{"compound": "PtTe2", "space_group": "P-3m1, No. 164", "system": "under uniaxial strain of -0.5% in the [11-20] direction", "method": "r²SCAN-L", "volume [A^3/atom]": 26.5, "observed": "unstrained PtTe2 (P-3m1): volume = 24.43 Å³/atom (diffraction)"}
{"compound": "KAlSi", "space_group": "P-6m2", "method": "DFT (PBEsol)", "remark": "without LO-TO splitting", "ω_max(Γ) [cm⁻¹]": 446}
{"compound": "TiNbAu", "space_group": "P4/nmm", "system": "+2.4% uniaxial strain along [100]", "method": "r2SCAN meta-GGA", "electronic density of states near the Fermi level (within about 0.2 eV) [states/eV per atom]": 0.866, "elastic strain energy [meV per atom]": 3.531, "uniaxial stress (+ tensile, − compressive) [GPa]": 3.015}
{"compound": "Ba4Ge3O10", "space_group": "I4/mmm, No. 139", "method": "LC-ωPBE", "theoretical electronic band gap [eV]": 7.58}
{"compound": "CaPt2Sn", "space_group": "P4/mmm", "method": "HSE06 hybrid DFT", "volume [A^3/atom]": 19.1}
{"compound": "As2Ge2ScZr", "space_group": "P4mm, No. 99", "method": "HSE06 hybrid DFT", "theoretical electronic band gap [eV]": 0.00}
{"compound": "AlFeH6", "space_group": "R-3, No. 148", "method": "DFT-LDA", "magnetic moment per atom [μB/atom]": 0.12}
{"compound": "TaVSi4", "space_group": "Cm", "method": "r2SCAN meta-GGA", "mean bond length between the V site and its 11 nearest neighbours [angstrom]": 2.639}
{"compound": "CMgN2", "space_group": "R-3m, No. 166", "system": "+2% (0001) biaxial strain", "method": "DFT (PBEsol)", "volume [A^3/atom]": 11.2}
{"compound": "HgMgTe2", "space_group": "Amm2, No. 38", "method": "MACE-MPA-0 (machine-learned potential)", "B0 [GPa]": 21}
{"compound": "Ru5Ti3", "space_group": "P-6m2, No. 187", "method": "PET-OMAD-S (machine-learned potential)", "wavenumber of the lowest-lying optical phonon at the Brillouin zone centre (negative if imaginary) [cm⁻¹]": -69.26}
{"compound": "wurtzite AsGa", "space_group": "P63mc, No. 186", "system": "[0001], [11-20] shear strain component = +4.5%", "method": "PET-MAD-S 1.6 (machine-learned potential)", "wavenumber of the lowest-lying optical phonon at the Brillouin zone centre (negative if imaginary) [cm⁻¹]": 63.57}
{"compound": "InSSiTe2", "space_group": "C2, No. 5", "system": "at 0.5 gigapascals", "method": "HSE06+D3(BJ)", "volume [A^3/atom]": 26.0}
{"compound": "AuBr2I2K5", "space_group": "Cm, No. 8", "method": "BLYP", "remark": "doubtful: it includes the strain energy of another functional's geometry", "mixing energy relative to K5AuI4 and K5AuBr4 in the C2/m structure [meV per atom]": 4.907}
{"compound": "SSeSn2", "space_group": "C2/m, No. 12", "method": "PET-OMat-S (machine-learned potential)", "volume [A^3/atom]": 26.4}
{"compound": "Sc2SbTe", "space_group": "R-3m", "method": "DFT (PBEsol)", "volume [A^3/atom]": 24.5}